- Mo<sub>2</sub>Pt<sub>3</sub>Ag<sub>3</sub> [Amm2]: r2SCAN+SOC volume 16 Å³/atom
- ZrTiAs [I4/mmm], P = 10 GPa: r2SCAN+SOC volume 17 Å³/atom
- Y4Si3Ge [Cm]: MS1 density of states within about 0.2 eV of the Fermi level 0.471 states/eV per atom
- Al<sub>3</sub>P<sub>2</sub>Sb [P-4m2]: HSE06 volume 23 Å³/atom
- Zn2Ga3ScO8 [R-3m]: HSE06+BSE refractive index at 589 nm with excitons 2.010
- SrBeSbH [P3m1], +1.5% axial strain in the [0001] direction: LDA lowest optical phonon at the zone centre (negative if imaginary) 127.4 cm⁻¹
- MgB [R-3m]: HSE06 volume 13 Å³/atom
- K2CsOCl [P4/mbm, tetragonal], at the lattice parameters of RbK2OCl: r²SCAN (remark: doubtful) mean electronic relative permittivity 2.766, long-wavelength refractive index (mean over directions) 1.663
- PdAlO<sub>2</sub> [P6<sub>3</sub>/mmc]: optPBE-vdW (remark: without LO-TO splitting) highest zone-center phonon frequency 753 cm-1
- RbLiCdO<sub>2</sub> [C2/m], biaxial ε<sub>∥</sub> = +2%, (001) plane: r²SCAN lowest optical phonon at the zone centre (negative if imaginary) 51.34 cm⁻¹, mean electronic relative permittivity 3.553, long-wavelength refractive index (mean over directions) 1.885
- Co<sub>2</sub>Fe<sub>3</sub> [C2/m], biaxial ε<sub>∥</sub> = +1.2%, (001) plane: PBEsol density of states within about 0.2 eV of the Fermi level 0.804 states/eV per atom, spin polarisation near the Fermi level -55.33 %, largest spin moment on one atom 2.594 μB, energy relative to the unstrained cell 4.292 meV/atom, mean in-plane stress, positive in tension 5.136 GPa
- IrRhZnAl [F-43m]: PBEsol phonon-limited resistivity at 300 K 3 μΩ cm
- dicopper oxide (Cu<sub>2</sub>O) [Pn-3m], +2.25% axial strain in the [111] direction: r²SCAN volume 13 Å³/atom; vs lab value: unstrained Cu2O (Pn-3m): volume 12.96 Å³/atom (diffraction)
- RaPbSO<sub>6</sub> [P312]: HSE06 formation energy -1.3 eV/atom
- ZnPbF<sub>6</sub> [R-3]: HSE06 computed band gap 4.2 eV
- In2AlN3 [P-3m1], +1.6% biaxial strain in the (0001) plane: PET-MAD-S 1.6 (machine-learned potential) volume 11 Å³/atom
- Ba<sub>2</sub>PtCuSb<sub>2</sub> [P-6m2]: PET-OMAD-S (machine-learned potential) shear modulus (Hill average) 23.24 GPa, Young's modulus (Hill average) 60.99 GPa, elastic constant C11 102.2 GPa, elastic constant C12 61.41 GPa, elastic constant C13 29.34 GPa, elastic constant C33 67.22 GPa
- Ti<sub>3</sub>NiPd<sub>2</sub>Ge<sub>3</sub> [Amm2], +4.5% axial strain in the [100] direction: LDA density of states within about 0.2 eV of the Fermi level 0.663 states/eV per atom, energy relative to the unstrained cell 13.44 meV/atom, uniaxial stress, positive in tension 6.849 GPa
- V<sub>2</sub>CAl [R-3m], at the lattice parameters of V<sub>2</sub>CSn: HSE06 computed band gap 0.0 eV; vs lab value: unstrained V2CAl (MAX phase): band gap 0 eV (metallic, no gap)
- germanium(II) iodide (GeI<sub>2</sub>) [R-3m]: r2SCAN+rVV10 density 5.051 g/cm³, mean distance to the nearest neighbour 3.001 Å, lattice constant a 4.221 Å, lattice constant c 20.87 Å, mean distance from the Ge site to its 6 nearest neighbours 3.001 Å
- Hf<sub>6</sub>NiGe<sub>2</sub> [P-62m]: HSE06 density of states within about 0.2 eV of the Fermi level 0.567 states/eV per atom, shear modulus (Hill average) 75.14 GPa, Young's modulus (Hill average) 190.9 GPa, elastic constant C11 245.9 GPa, elastic constant C12 72.36 GPa, elastic constant C13 113.3 GPa
- Mg3ZnSi2O8 [Cm]: r²SCAN volume 9 Å³/atom
- BaS<sub>2</sub>O<sub>6</sub> [R3]: DSH computed band gap 9.4 eV
- BaPt3Ni2 [P6/mmm]: PBEsol formation energy -0.4 eV/atom
- tin monotelluride (SnTe) [P6<sub>3</sub>/mmc]: PET-OMAD-S (machine-learned potential) volume 39 Å³/atom; vs lab value: SnTe (Fm-3m): volume 31.45 Å³/atom (diffraction)
- MgIrAgAl [F-43m]: MS1 density of states within about 0.2 eV of the Fermi level 0.337 states/eV per atom, mean Fermi velocity 8.770 10⁵ m/s, Drude plasma energy (mean over directions) 7.032 eV, resistivity times mean free path, ρλ (mean over directions) 9.739 10⁻¹⁶ Ω m²
- trigonal dititanium carbide [R-3m]: MS0 volume 13 Å³/atom
- LiAgCdSiSe3Te [P1]: HISS+SOC computed smallest direct gap 2.265 eV, hole mass (harmonic mean over directions) 0.864 m_e
- RbAlC<sub>2</sub>O<sub>6</sub> [R-3]: r²SCAN computed smallest direct gap 5.703 eV
- La2SH4 [R-3m]: PBEsol hole mass (harmonic mean over directions) 0.312 m_e, shear modulus (Hill average) 46.07 GPa, Young's modulus (Hill average) 115.6 GPa, elastic constant C11 165.6 GPa, elastic constant C12 50.09 GPa
- Zn<sub>3</sub>Y<sub>6</sub>Al<sub>2</sub>In [Immm]: rev-vdW-DF2 (remark: doubtful: it includes the strain energy of another functional's geometry) formation energy -0.5 eV/atom
- Sb<sub>2</sub>Se<sub>2</sub>Te [R-3m], P = 1.5 GPa: HSE03 computed smallest direct gap 0.483 eV